First-principles data

We ran PET-OMat-S (machine-learned potential) on SrRuO3 (Imma) (+1.5% biaxial strain in the (001) plane, other dimensions held) and found that its strain energy Es is 5.876 meV/atom and its average in-plane stress (σxx + σyy)/2 (tensile > 0) is 4.882 GPa.
We ran r2SCAN+D3(BJ) on Cu2In3 (C2/m) and found that its mean atomic volume is 18.9 Å³ per atom.
When TlAg3Se2 (C2/m) (-2.4% biaxial strain in the (001) plane) is calculated with WC (remark: doubtful: the gap is so narrow that the bands may be inverted), the hole conductivity effective mass (directional harmonic mean) is 0.244 m0.
We ran DFT (r2SCAN) on Sr2HfPbO6 (Fm-3m) and found that its effective mass of electrons is 0.34 m0.
We ran DFT-PBE on PtFe5 (P4/mmm) and found that its density is 10.48 g cm⁻³, its ⟨dNN⟩ is 2.502 Å, its lattice parameter a is 2.902 Å, its lattice parameter c is 8.922 Å and its average Fe-site bond length (12 nearest neighbors) is 2.633 Å.
We ran TPSS on a sheet of BiSbSTe2 (+0.5% biaxial strain in its plane) (remark: doubtful: the k-points may have missed a band edge, or a crossing of bands) and found that its computed bandgap is 0.80 eV.
We ran DFT-PBEsol on SnSi2O6 (C2) (on the lattice of TiSi2O6) and found that its ⟨dNN⟩ is 1.659 Å and its average Sn-site bond length (4 nearest neighbors) is 1.940 Å.
When rock-salt HgTe (Fm-3m) is calculated with DFT (LDA) (remark: without LO-TO splitting), the top zone-centre optical mode is 96 cm-1. In experiments on HgTe (zinc blende, F-43m), the highest zone-centre phonon is 116 cm⁻¹ (film, 1.5 K, resonant Raman scattering).